When Fe3Ga (Fm-3m) is measured, a = 5.812 Å. When D03 Fe3Ga is calculated with RPBE, the a is 5.833 Å.

Experimentally, AsB (F-43m) has a = 4.77 Å (zincblende). We ran vdW-DF3-opt2 on cubic AsB (F-43m) and found that its a is 4.790 Å.